First-principles data

Within G0W0 with spin-orbit coupling, Zr2VW2ReO16 (Pm) is found to have a calculated VBM–CBM gap of 4.08 eV.
Sc3Zr6C8 (P1) was studied in r²SCAN, where its volume equals 13.9 Å³ per atom.
Within r²SCAN, Ag2AlBO4 (I-4) is found to have a D_calc of 6.07 g/cc, an energy above the convex hull of competing phases of 71 meV atom⁻¹ and a cohesion energy of 5.22 eV per atom.
Within r2SCAN+rVV10, Ba5Ru2O9I2 (R-3m) is found to have a formation energy from the elements of -2.29 eV per atom.
Cs3SnF5 (Ibam) was studied in r²SCAN, where its D_calc equals 4.26 g/cc, its energy above the convex hull of competing phases equals 19 meV atom⁻¹ and its cohesion energy equals 3.84 eV per atom.
Within the study of doping limits (r2SCAN, against HSE06's band edges), beta-NbO(PO4) (Pnma) is found to have an n-type doping limit below the conduction band minimum of -0.55 eV.
Within r²SCAN, FeB (Pccn) is found to have a maximum local moment m_max of 2.14 μB, a magnetisation μ0M of 1.34 T, an absolute DOS spin polarization at EF of 31 % and an E(lowest non-FM order) − E(FM) of 22 meV per magnetic atom. Measurements on FeB (FeB type, Pnma) find a saturation moment per atom of 0.56 μB (bulk magnetic measurements). Measurements on FeB (Pnma) find an ordered moment of 1.1 μB (for Fe, 4 K, magnetisation).
Ag4TeO5 (C2/c) was studied in r²SCAN, where its volume equals 13.7 Å³ per atom.
Within the study of doping limits (r2SCAN, against HSE06's band edges), Mg2SnO4 (P4_122) is found to have a p-type doping limit relative to the valence band maximum of 1.84 eV and an n-type doping limit below the conduction band minimum of 0.11 eV.
Within r²SCAN, Ta7CuC8 (Fm-3m) is found to have a volume of 11.1 Å³ per atom.
TaMo3Au2 (P2_1/m) was studied in r²SCAN, where its magnetization M equals 0.00 Bohr magnetons per atom.
Within r2SCAN+rVV10, 6H-BN (P6_3mc) is found to have a smallest splitting between the lowest and next conduction bands near the conduction band minimum of 0.12 eV, an electron effective mass in the lightest direction of 0.48 m₀, a m*e along the heaviest axis of 1.58 m₀, an abs(Ec↑ − Ec↓) of 0.00 eV, an interband spacing to the next-higher band at the electron band edge of 0.38 eV and a minimum energy spacing between the highest and second-highest valence bands near the band edge of 0.00 eV.
Au5Al6O12 (P-62m) was studied in r²SCAN, where its magnetization M equals 0.00 Bohr magnetons per atom.
Within r²SCAN, YMn2NbO6 (R3) is found to have a magnetization M of 0.00 Bohr magnetons per atom.
Within r2SCAN+rVV10, HgF2 (P42/mnm) is found to have an electron DOS mass of 0.59 m₀, a hole density-of-states effective mass of 8.91 m₀, a smallest splitting between the lowest and next conduction bands near the conduction band minimum of 4.38 eV, an electron effective mass in the lightest direction of 0.47 m₀, a m*e along the heaviest axis of 0.89 m₀ and an abs(Ec↑ − Ec↓) of 0.00 eV.
Within r2SCAN+rVV10, the (001) surface of Pd7PtIn2Al2 (Pm) is found to have a surface energy per unit area of 1.57 J m-2.